Simulation summary

r2SCAN meta-GGA run on Co2Pd2GaAs (Amm2) finished: bulk modulus = 150 GPa
r2SCAN meta-GGA run on V4ScLu3Ge4 (#99) finished: bulk modulus = 94 GPa
r2SCAN meta-GGA run on AlRu3Cr2 (#164) finished: bulk modulus = 226 GPa
r2SCAN meta-GGA run on Co6BeSi12 (C2/m) finished: bulk modulus = 200 GPa
r2SCAN+rVV10 run on copper diphosphide (#14) finished: bulk modulus = 103 GPa
r2SCAN meta-GGA run on Pt8CrW3 (#47) finished: bulk modulus = 285 GPa
r2SCAN+U+rVV10 run on FeZnOCl3 (#59) finished: bulk modulus = 31 GPa
r2SCAN meta-GGA run on Co3N (P6322) finished: bulk modulus = 203 GPa
r2SCAN meta-GGA run on strontium fluorotitanate (#148) finished: bulk modulus = 3 GPa
r2SCAN meta-GGA run on La3Ni26 (P-3m1) finished: bulk modulus = 162 GPa
r2SCAN meta-GGA run on MnThSiH (#129) finished: bulk modulus = 93 GPa
r2SCAN meta-GGA run on YMn3O5 (P3m1) finished: bulk modulus = 143 GPa
r2SCAN meta-GGA run on FeCu2S3 (#44) finished: bulk modulus = 84 GPa
r2SCAN meta-GGA run on Cu7O8AsF4 (#43) finished: bulk modulus = 129 GPa
r2SCAN+U run on nickel(II) pyrovanadate (#15) finished: bulk modulus = 94 GPa
r2SCAN meta-GGA run on LuCr4Si2 (Pnnm) finished: bulk modulus = 93 GPa
r2SCAN meta-GGA run on Hf3ScN4 (#221) finished: bulk modulus = 268 GPa
r2SCAN meta-GGA run on Fe6H (P-4m2) finished: bulk modulus = 175 GPa
r2SCAN+rVV10 run on Mn4HgTe4 (#139) finished: bulk modulus = 18 GPa
DFT (PBEsol) run on Ti2MgCN2 (#164) finished: bulk modulus = 228 GPa
r2SCAN meta-GGA run on LiBC (I41md) finished: bulk modulus = 202 GPa
r2SCAN meta-GGA run on Co11Cr4H15 (#87) finished: bulk modulus = 145 GPa
r2SCAN meta-GGA run on YCa2Se (#129) finished: bulk modulus = 30 GPa
r2SCAN meta-GGA run on TiInPbS4 (#62) finished: bulk modulus = 67 GPa
r2SCAN meta-GGA run on WMnB (Cmcm) finished: bulk modulus = 196 GPa
DFT (PBEsol) run on ruthenia (#136) finished: bulk modulus = 284 GPa [measured: bulk modulus = 270 GPa (single crystal, high-pressure single-crystal X-ray diffraction)]
r2SCAN meta-GGA run on CrGa (Pnma) finished: bulk modulus = 88 GPa
r2SCAN+U run on MnSrF6 (#148) finished: bulk modulus = 17 GPa
r2SCAN+U run on ReCr2O6 (#136) finished: bulk modulus = 237 GPa
DFT (PBEsol) run on LaMgCo2 (Pmma) finished: bulk modulus = 67 GPa
r2SCAN meta-GGA run on silicon(IV) oxide (#122) finished: bulk modulus = 26 GPa [measured: SiO2 (amorphous, fused silica): bulk modulus = 37 GPa (approximate value)]
r2SCAN meta-GGA run on vanadium(II) phosphate (#12) finished: bulk modulus = 161 GPa